Within DD-RSH-CAM, BaMg<sub>3</sub>S<sub>4</sub> (P6<sub>3</sub>/mmc) is found to have a calculated electronic band gap of 3.32 eV.

Within DFT-PBEsol, Heusler ScPd2In (Fm-3m) (on the lattice of TiPd2In) is found to have a calculated electronic band gap of 0.00 eV.

beta-Si<sub>3</sub>N<sub>4</sub> (P6<sub>3</sub>/m) was studied in r2SCANh, where its calculated electronic band gap equals 5.77 eV. As measured, Si3N4 (amorphous) has a band gap of 5.0 eV (stoichiometric).

Sr<sub>2</sub>AuP (Fm-3m) was studied in PBE0, where its calculated electronic band gap equals 1.46 eV.

ordered AuIn<sub>0.5</sub>Al<sub>0.5</sub>Se<sub>2</sub> (I-4) (in the Ag<sub>2</sub>InAlSe<sub>4</sub> lattice) was studied in DFT-r2SCAN, where its calculated electronic band gap equals 0.00 eV.

BrF<sub>3</sub> (Cmc2<sub>1</sub>) was studied in rVV10, where its calculated electronic band gap equals 1.92 eV.

Within HISS, ordered Mg<sub>0.5</sub>Zn<sub>0.5</sub>S<sub>0.5</sub>Se<sub>0.5</sub> (R3m) is found to have a calculated electronic band gap of 3.18 eV.

Within r2SCAN+D3(BJ), SrGaSi (P-6m2) is found to have a calculated electronic band gap of 0.00 eV.

Within BEEF-vdW, Zn<sub>2</sub>ScPd<sub>3</sub> (P4/mmm) (in the Mg<sub>2</sub>ScPd<sub>3</sub> lattice) is found to have a calculated electronic band gap of 0.00 eV.

Within PBEsol+DMFT, Ir<sub>2</sub>Ni (Immm) is found to have a calculated electronic band gap of 0.00 eV.

brownmillerite Sr<sub>2</sub>In<sub>2</sub>O<sub>5</sub> (under biaxial strain of +1.2% in the (100) plane) was studied in DFT-HSE06, where its calculated electronic band gap equals 2.34 eV.

Ca2Pt3Si (R-3m) was studied in MS2, where its calculated electronic band gap equals 0.00 eV.

CaGaAlSe<sub>4</sub> (Cmcm) was studied in DFT-HSE06, where its calculated electronic band gap equals 1.95 eV.

Within vdW-DF3-opt2, defect chalcopyrite CdAl2Se4 (I-4) is found to have a calculated electronic band gap of 1.94 eV. In the lab, CdAl2Se4 (I-4) shows a band gap of 3.08 eV (13 K, optical energy gap).

Within DFT-HSE06, ordered Sr<sub>0.5</sub>Ca<sub>0.5</sub>HgSn (P3m1) is found to have a calculated electronic band gap of 0.00 eV.

Within evGW0@r2SCAN, Na<sub>3</sub>HF<sub>2</sub> (Immm) (uniaxially strained by -1.6% along [001]) is found to have a calculated electronic band gap of 8.88 eV.